We ran r²SCAN on Ni3Al2Si3 (No. 160) and found that its formation enthalpy is -0.49 eV atom⁻¹.
When ZrPt7 (No. 225) is calculated with r²SCAN, the crystal density is 19.12 g cm⁻³, the energy relative to the most stable decomposition products is 81 meV/atom, the atomisation energy per atom is 6.20 eV atom⁻¹ and the electronic density of states at the Fermi level N(EF) is 1.04 per eV per atom.
In the lab, BiCrO3 (C2/c) shows a band gap of 2.7 eV (approximate value). We ran HSE06 on BiCrO3 (Pnma) and found that its calculated bandgap energy is 3.30 eV.
We ran r²SCAN+rVV10 on the (10-12) surface of Bi4In2S9 (P-3c1) and found that its surface formation energy is 0.48 J/m2.
When Na26Li2Mg24RhBi25 (No. 3) is calculated with r²SCAN+rVV10 (remark: the magnetic order is undecided), the net magnetization is 0.01 Bohr magnetons per atom.
When ScHf3C4 (No. 221) is calculated with PBEsol, the mean atomic volume is 12.2 Å³/atom.
When CaHf(BO3)2 (No. 148) is calculated with r²SCAN, the mean atomic volume is 11.2 Å³/atom.
When HfRh4Zn2 (Cmmm) is calculated with r²SCAN, the bulk modulus B is 184 GPa.
When ScAl9N10 (No. 156) is calculated with r²SCAN, the crystal density is 3.35 g cm⁻³, the energy relative to the most stable decomposition products is 56 meV/atom and the atomisation energy per atom is 5.84 eV atom⁻¹.
Experimentally, SnTe (Fm-3m) has a band gap of 0.18 eV (NaCl type, at L). We ran r²SCAN+rVV10 on rock-salt SnTe and found that its calculated bandgap energy is 0.00 eV.
When In5Os(BO3)6 (P-1) is calculated with r²SCAN, the crystal density is 6.00 g cm⁻³, the energy relative to the most stable decomposition products is 50 meV/atom and the atomisation energy per atom is 5.76 eV atom⁻¹.
We ran r²SCAN on Ti11SnO24 (P-31m) and found that its surface energy weighted by Wulff facet area fractions is 0.88 J/m2, its surface area fraction of the dominant form on the equilibrium crystal shape is 88 %, its Wulff shape flatness is 1.2, its elongation of the Wulff polyhedron is 1, its sphericity of the Wulff shape is 0.91 and its formation energy of a 5 nm nanoparticle is -3.081 eV atom⁻¹.
When CuMn2AlO6 (No. 1) is calculated with r²SCAN+U, the mean atomic volume is 9.6 Å³/atom.
When Co2TaAl (P4/mmm) is calculated with r²SCAN, the average energy of a set of vacancies is 2.01 eV.
We ran r²SCAN on Li4AlO2 (No. 166) and found that its net magnetization is 0.00 Bohr magnetons per atom.
When a ScHfN2(10-11) slab (No. 194) is calculated with r²SCAN, the vacuum work function is 3.21 eV.
When CsBa6HfRu4O18 (No. 164) (face: (0 0 1)) is calculated with r²SCAN+rVV10, the {0001} Wulff area fraction is 55 %.
We ran r²SCAN on a PaTaC2(110) slab (No. 62) and found that its surface formation energy is 2.56 J/m2.
When Hf9PdZn3Pb (Cmcm) is calculated with r²SCAN, the formation enthalpy is -0.25 eV atom⁻¹.
When Hf3SnO7 (No. 14) is calculated with r²SCAN, the modulus of rigidity is 64 GPa and the E is 156 GPa.
When MgB3O3(OH)5·5H2O (P-1) is calculated with HSE06, the calculated Eg^dir is 7.24 eV.
When BaThW4Si4C2 (No. 123) is calculated with r²SCAN, the surface energy γ of the lowest-energy face in its most stable termination is 0.16 J/m2 and the work function of the most stable termination of the lowest-energy surface is 2.14 eV.
We ran r²SCAN on GaAl2N3 (No. 36) (remark: no self-trapped carrier was found) and found that its STH binding energy is 0.00 eV.
We ran the study of doping limits (r²SCAN, against HSE06's band edges) on SnNb8O21 (No. 13) and found that its Fermi-level limit for hole doping, measured upward from the top of the valence band is 0.88 eV.
When Tl2WO6 (P2/c) is calculated with HSE06, the calculated Eg^dir is 2.49 eV and the calculated band-gap energy (incl. SOC) is 2.50 eV.
When a BeGa2SiN4(100) slab (No. 7) is calculated with r²SCAN (remark: may be polar), the surface formation energy is 2.55 J/m2.
When Zn3In2F8 (No. 12) is calculated with r²SCAN+rVV10, the modulus of rigidity is 8 GPa and the E is 21 GPa.
We ran r²SCAN on L12 TaAl3 and found that its modulus of rigidity is 72 GPa and its E is 183 GPa.
When NaRhP2O7 (No. 14) is calculated with r²SCAN+rVV10, the calculated bandgap energy is 1.97 eV.
When Co3Au2HgSn2 (No. 69) is calculated with r²SCAN, the net magnetization is 0.60 Bohr magnetons per atom.
We ran r²SCAN on LiMo2Al2B2 (No. 65) and found that its formation enthalpy is -0.39 eV atom⁻¹.
We ran PBEsol ΔSCF, scaled to measurement on Rb2LiGdH6 (No. 225) and found that its estimated E_abs (Ce³⁺, lowest 4f→5d) is 2.37 eV.